Computed values

crystal & space group & case & theory & remark & result & experimental value \\
\hline
HgCr2Se4 & Fd-3m & - & B3LYP & - & calculated direct gap Eg^dir 0.98 eV & optical gap 0.44 eV (spinel, 78 K, optical measurements) \\
filled skutterudite CaFe4Sb12 & - & - & HSE & in its own antiferromagnetic order & net spin moment 0.00 μ_B/atom & - \\
PbVO2(SeO3)F & Pbca, no. 61 & - & HSE06+D3 & - & calculated direct gap Eg^dir 4.09 eV & - \\
alpha-CsCl & Pm-3m & - & DFT-LDA & without LO-TO splitting & highest Γ-point phonon frequency 111 cm-1 & CsCl (Pm-3m): highest zone-centre phonon 101 cm⁻¹ (film, far-infrared transmission) \\
β-LiAl & Fd-3m & - & HSE06+D3 & - & formation energy per atom -0.24 eV atom⁻¹ & formation enthalpy -48.6 kJ/mol (experimental value quoted from Barin's thermochemical tables) \\
Cs2ZnSn3Se8 & P212121, no. 19 & on the r2SCAN+rVV10 structure & r2SCANh & - & calculated direct gap Eg^dir 2.07 eV & band gap 2.12 eV (orthorhombic) \\
spinel CuRh2S4 & Fd-3m, no. 227 & - & revTPSS & - & volume 16.8 A^3/atom & volume 16.76 Å³/atom (diffraction) \\
half-Heusler ZrNiSn & F-43m & - & vdW-DF2 & - & elastic modulus C33 188 GPa; elastic modulus C44 56.7 GPa; elastic modulus C66 56.7 GPa & - \\